First-principles data

NaMgAs (P4/nmm), under uniaxial strain of -0.5% in the [100] direction; DFT-HSE06; calculated bandgap: 1.78 eV
Na3As-type Rb₃As, under biaxial strain of +2% in the (0001) plane; DFT-PBE; calculated bandgap: 0.00 eV
SnSiO₄ (Cmmm); GW (G₀W₀@LDA); calculated bandgap: 4.27 eV
LiAgCl₂ (R-3m), under uniaxial strain of +0.8% in the [1-100] direction; HSE06@PBE; calculated bandgap: 4.14 eV
Cr₅B₃ (I4/mcm), under uniaxial strain of -3.6% in the [001] direction; DFT-PBE; calculated bandgap: 0.00 eV [experimental value: unstrained Cr5B3 (I4/mcm): band gap = 0 eV (metallic, no gap)]
Au₂BiAsO₈ (C2); HSEsol; calculated bandgap: 2.51 eV
WMoS₂Se₂ (P3m1), under biaxial strain of +0.75% in the (0001) plane; PBE+D3(BJ); calculated bandgap: 0.60 eV [experimental value: WMoS2Se2 (alloy, P63/mmc): optical gap = 1.74 eV (nanostructure, UV-Vis absorbance)]
CdCl₂ (R-3m), +1.5% axial strain along [1-100] at fixed cross-section; HSE06@PBE; calculated bandgap: 4.67 eV [experimental value: unstrained CdCl2 (R-3m): band gap = 6.4 eV (single crystal, near-normal-incidence reflectance)]
Cs2Al2SO3 (R-3m); DFT (LDA); calculated bandgap: 3.53 eV
alpha-Ga₂O₃, biaxially strained by +1% in the (0001) plane, cell otherwise fixed; HSE06@PBE; calculated bandgap: 3.72 eV [experimental value: unstrained Ga2O3 (α, corundum, R-3c): band gap = 5.1 eV]
Hf₃Zr₂S₅Te₅ (P3m1), under biaxial strain of +1.5% in the (0001) plane; DFT (LDA); calculated bandgap: 0.00 eV
YTaO₄ (P-4m2), at a pressure of 6 GPa; HSE06@PBE; calculated bandgap: 4.38 eV [experimental value: YTaO4 (phase not stated) at ambient pressure: optical gap = 5.0 eV (luminescence excitation spectrum)]
Be₃HgS₂Te₂ (R3m); PBEsol+D3(BJ); calculated bandgap: 0.89 eV
wurtzite InP (P63mc), at 1 GPa; GLLB-SC; calculated bandgap: 1.37 eV [experimental value: InP (P63mc): band gap = 1.42 eV (nanostructure, 300 K, photoluminescence)]
ZrSi2O6 (C222), +3.6% biaxial strain in the (001) plane; mBJ; calculated bandgap: 6.27 eV
VSnSe4 (P2/m); HSEsol; calculated bandgap: 0.00 eV
Al4HfZrC5 (R3m), +1.5% biaxial strain in the (0001) plane, other dimensions held; DFT-PBEsol; calculated bandgap: 0.00 eV
CsHgSbSe₃ (Cmc2₁), under biaxial strain of +2% in the (100) plane; PBE0@PBE; calculated bandgap: 2.24 eV [experimental value: unstrained CsHgSbSe3 (Cmcm): band gap = 1.6 eV (powder, diffuse reflectance)]
RhPtCuAl (F-43m), at a pressure of 9 GPa; WC; calculated bandgap: 0.00 eV
B1 ScN; SCAN; calculated bandgap: 0.31 eV [experimental value: band gap = 0.9 eV]
RbKLu₂S₄ (C2/m); DFT-HSE06; calculated bandgap: 3.35 eV
Hf₂CN (Fd-3m); LAK; calculated bandgap: 0.00 eV
ε-FeSi (P213); AM05 (remark: doubtful: the gap is so narrow that the bands may be crossed or inverted); calculated bandgap: 0.12 eV [experimental value: band gap = 0.06 eV (electrical transport)]
Ba₂TiSnO₆ (P4/mmm), biaxially strained by +1.5% in the (001) plane, cell otherwise fixed; DFT-HSE06; calculated bandgap: 3.17 eV